DFT results

Within DFT-PBEsol, KNaTe in Pnma is found to have a computed lowest direct band-gap energy E_dir of 1.998 eV.
HfSi3O8 in Fmm2 was studied in DFT-PBE, where its computed lowest direct band-gap energy E_dir equals 4.858 eV.
wurtzite CdSe (uniaxial strain ε = +2% along [0001]) was studied in GW (G₀W₀@PBE), where its computed lowest direct band-gap energy E_dir equals 1.220 eV. Measurements on unstrained CdSe (P63mc) find a band gap of 1.7 eV (bulk).
TaVO5 in I4mm (at 8 gigapascals) was studied in DFT-PBE, where its computed lowest direct band-gap energy E_dir equals 0.200 eV.
CsGaO2 in Fd-3m (at 10 gigapascals) was studied in HSE06@PBE, where its computed lowest direct band-gap energy E_dir equals 5.623 eV.
rock-salt NaF was studied in PBE0@PBE, where its computed lowest direct band-gap energy E_dir equals 9.020 eV. Measurements on it find a band gap of 11.5 eV (approximate value).
Within TPSS, TiO2 in P6222 is found to have a computed lowest direct band-gap energy E_dir of 3.745 eV. When TiO2 (anatase, I41/amd) is measured, the smallest direct gap is 3.5 eV.
Within DFT-PBEsol, ScNiSb in F-43m (on the lattice of ScPtSb) is found to have a computed lowest direct band-gap energy E_dir of 1.042 eV.
MgZn3O4 in I-42m was studied in HSE06@PBE, where its computed lowest direct band-gap energy E_dir equals 3.004 eV. When Mg0.25Zn0.75O (alloy, wurtzite, P63mc) is measured, the band gap is 3.8 eV (film, 300 K, optical absorption).
Within HSE06@PBE, NaLi2F3 in I4/mmm (uniaxial strain ε = +1% along [001]) is found to have a computed lowest direct band-gap energy E_dir of 9.461 eV.
Within HSE06@PBE, Na3Cl2I in P-3m1 (biaxially strained by +2.4% in the (0001) plane, cell otherwise fixed) is found to have a computed lowest direct band-gap energy E_dir of 3.879 eV.
Within HSE06@PBE, SnSiO4 in Pmn21 (under biaxial strain of -1% in the (001) plane) is found to have a computed lowest direct band-gap energy E_dir of 3.674 eV.